Simulation summary

With revPBE+D3, we obtain for Ca2MgSi2O7 in P-42_1m an E_form of -3.0 eV/atom. When it is measured, the formation enthalpy is -902.3 kcal/mol (akermanite, single crystal, 298 K).
With DFT-r2SCAN, we obtain for InVO4 in Cmcm an E_form of -2.3 eV/atom.
With HSEsol, we obtain for pseudo-hollandite TlCr5Se8 an E_form of -0.8 eV/atom.
Calculations on CaSi2B2O8 in Pnma with PBE0 yield an E_form of -2.9 eV/atom.
With BLYP, we obtain for P2Se5 in P2_1/c (remark: it relaxed far from the starting structure) an E_form of 0.0 eV/atom.
With revPBE, we obtain for PbO-type FeTe an E_form of -0.1 eV/atom.
Calculations on kesterite-type Cu2ZnGeSe4 with AM05 yield an E_form of -0.3 eV/atom.
Calculations on K2NiF4-type Sr2TiO4 with vdW-DF3-opt2 yield an E_form of -3.3 eV/atom. Experiment gives it a formation enthalpy of -2287.4 kJ/mol (298 K).
With PET-OMATPES (a learned potential that was trained on r2SCAN), at its own relaxed structure and not DFT's, we obtain for scheelite-type BaMoO4 in I4_1/a an E_form of -2.8 eV/atom. Experiment gives BaMoO4 (I41/a) a formation enthalpy of -2.674 eV/atom.
Calculations on ilmenite FeTiO3 in R-3 with HSEsol yield an E_form of -2.6 eV/atom. Measurements on it find a formation enthalpy of -1231.9 kJ/mol (ilmenite, 298.15 K).
Calculations on Pt2B in P6_3/mmc with DFT-HSE06 yield an E_form of -0.2 eV/atom.
With vdW-DF-cx, we obtain for magnetite (Fe3O4) an E_form of -1.3 eV/atom. As measured, Fe3O4 (Fd-3m) has a formation enthalpy of -1117.1 kJ/mol, or -1.654 eV/atom (magnetite, 298 K).
Calculations on Pb5Ge3O11 in P3 with revPBE yield an E_form of -1.3 eV/atom.
With BEEF-vdW, we obtain for hexagonal YMnO3 in P6_3cm an E_form of -2.7 eV/atom.
With BEEF-vdW, we obtain for Pd2In3 in P-3m1 an E_form of -0.4 eV/atom. In the lab, it shows a formation enthalpy of -285 kJ/mol (300 K, high-temperature direct drop calorimetry).
With PBE0, we obtain for Na5Al3F14 in P4/mnc an E_form of -3.4 eV/atom. Experimentally, Na5Al3F14 (P4/mnc) has a formation enthalpy of -7581.4 kJ/mol, or -3.5716 eV/atom (chiolite, single crystal, 298.15 K, solid-electrolyte emf).
Calculations on chalcopyrite CdSnAs2 with vdW-DF3-opt2 yield an E_form of -0.1 eV/atom. In the lab, CdSnAs2 (I-42d) shows a formation enthalpy of -60.7 kJ/mol, or -0.157 eV/atom.
With revTPSS, we obtain for NaAsSe2 in Pbca an E_form of -0.6 eV/atom.
Calculations on MnGeP2 in I-42d with DFT-PBE yield an E_form of -0.1 eV/atom.
With optB86b-vdW, we obtain for YGa in Cmcm an E_form of -0.7 eV/atom. Experimentally, it has a formation enthalpy of -140 kJ/mol (powder, high-temperature direct synthesis calorimetry).
Calculations on chalcopyrite CuAlS2 with r2SCANh yield an E_form of -1.0 eV/atom.
Calculations on V5Ge3 in I4/mcm with rVV10 yield an E_form of -0.3 eV/atom. In the lab, V5Ge3 (I4/mcm) shows a formation enthalpy of -331.8 kJ/mol (tetragonal, 298 K).
Calculations on monoclinic GaTe in C2/m with DFT-r2SCAN yield an E_form of -0.4 eV/atom. As measured, it has a formation enthalpy of -78.8 kJ/mol (298 K, calorimetry).
With DFT-PBE, we obtain for BaPd(IO3)4 in P1 an E_form of -0.7 eV/atom.